Simulation summary

Task: estimate the HSE06 result for BaBe2Se3 (space group Cmcm).
Answer: theoretical E_gap 3.3 eV

Q: What does HSE06 give for YCuTe2 (space group P3m1)?
A: The theoretical E_gap is 1.1 eV.
In experiments on YCuTe2 (low-temperature trigonal, P-3m1), the band gap is 0.6 eV (ceramic).

Task: estimate the HSE06 result for CsCl-type TlBr.
Answer: theoretical E_gap 2.5 eV
Measurements on it find a band gap of 2.68 eV.

Task: estimate the r²SCAN+rVV10 result for NaErMgCl6 (space group C2) (remark: 4f levels left out).
Answer: theoretical E_gap 5.9 eV

Q: What does HSE06 give for CuInSiTe4 (space group I-4)?
A: The theoretical E_gap is 1.8 eV.

Task: estimate the DD-RSH-CAM with spin-orbit coupling result for PbCdBr3 (space group R-3).
Answer: theoretical E_gap 2.0 eV

Q: What does HSE06 give for TlCaI3 (space group Cmcm)?
A: The theoretical E_gap is 4.1 eV.

Task: estimate the r2SCAN result for SrCdZnF6 (space group Aea2).
Answer: theoretical E_gap 4.8 eV

Task: estimate the r²SCAN+U result for LiCrGe2O6 (space group Cm).
Answer: theoretical E_gap 2.5 eV

Task: estimate the HSE06 result for Y2TeS2 (space group C2/c).
Answer: theoretical E_gap 2.3 eV

Task: estimate the r2SCAN result for Ta6AsSe3 (space group P2_1/m).
Answer: theoretical E_gap 0.0 eV

Q: What does HSE06 give for LiBe4AlN4 (space group P2/m)?
A: The theoretical E_gap is 5.6 eV.